Cu2ZnSnSe4 (I-42m): calculated and measured properties

Density: calculated: PBEsol 5.73 g/cm³; HSE06 5.55 g/cm³; PBE 5.437 g/cm³; r2SCAN 5.631 g/cm³; r²SCAN+rVV10 5.72 g/cm³ | experiment: 5.67 g/cm³ (stannite, 298 K)
Volume: calculated: PBE 23.97 Å³/atom; r2SCAN 23.1 Å³/atom; HSE06 23.44 Å³/atom; revPBE+D3 22.54 Å³/atom; HSE06+D3 22.36 Å³/atom; WC 23.39 Å³/atom; BEEF-vdW 24.61 Å³/atom; LDA 22.07 Å³/atom; r²SCANh 23.03 Å³/atom; PBEsol 22.71 Å³/atom; B3PW91 23.55 Å³/atom; r²SCAN+D3(BJ) 22.7 Å³/atom; PET-OMAD-S+D3(BJ) (machine-learned potential) 21.86 Å³/atom; optB86b-vdW 23.4 Å³/atom | experiment: 22.93 Å³/atom (diffraction)